Compound; Space group; Case; Theory; Remark; Result; experimental value
NbTaHfC3; I4mm; -; PBEsol; -; bulk modulus B0 304 GPa; -
orthorhombic indium orthovanadate; -; -1.6% uniaxial strain along [100]; r²SCAN; -; "unit-cell edge length a 5.653 Å; cell length b 8.593 Å; cell length c 6.685 Å; density 4.699 g/cm³; average distance from each atom to its closest neighbor 1.774 Å; minimum distance from V to its nearest neighbors 1.659 Å"; "InVO4 (Cmcm): a = 5.733, b = 8.501, c = 6.559 Å (powder XRD, on the paper's own axes); unstrained InVO4 (phase not stated): density = 4.61 g/cm³ (crystalline phase)"
Pt2SrBaGe6; Amm2; -0.5% uniaxial strain along [001]; r²SCAN; -; cell volume per atom 21.1 Å^3/atom; -
MgCN2 (magnesium carbodiimide); R-3m; -; PBEsol; doubtful; lattice thermal conductivity parallel to c (300 K) 26.36 W/(m·K); -
CdAs2 (cadmium diarsenide); I4122; -0.8% uniaxial strain along [110]; PBEsol; -; "strain energy per atom 0.378 meV per atom; σ (uniaxial, tension positive) -0.496 GPa"; -
Bi3AsS3Te3; Pm; -; rVV10; -; enthalpy of formation -0.26 eV/atom; -
InTlCaBr3Cl; Cm; -; r²SCAN; -; "density 4.339 g/cm³; average distance from each atom to its closest neighbor 2.908 Å; unit-cell edge length a 14.14 Å; cell length b 4.256 Å; cell length c 9.062 Å; β angle of the conventional unit cell 117.1 degrees"; -
Ag5Pt; Pmmm; -; r²SCAN; -; density of states within about 0.4 eV of the Fermi energy 0.292 states/eV per atom; -
Fe5Ga; Cmmm; +1.6% biaxial strain in the (001) plane; WC; -; "density of states within about 0.2 eV of the Fermi energy 0.870 states/eV per atom; spin polarization P close to the Fermi level -16.43 %; maximum local spin moment 2.363 μ_B"; -
KLuSe2; P-3m1; -1% biaxial strain in the (10-10) plane; PET-MAD-S 1.6 (machine-learned potential); -; cell volume per atom 27.8 Å^3/atom; -
SnCoFeV; F-43m; -; PBEsol; -; wavenumber of the lowest-lying optical phonon at the Brillouin zone centre (negative if imaginary) 157.6 cm⁻¹; -
SnNiLuLi; F-43m; +1% biaxial strain in the (001) plane; OFR2; -; computed energy band gap 0.42 eV; -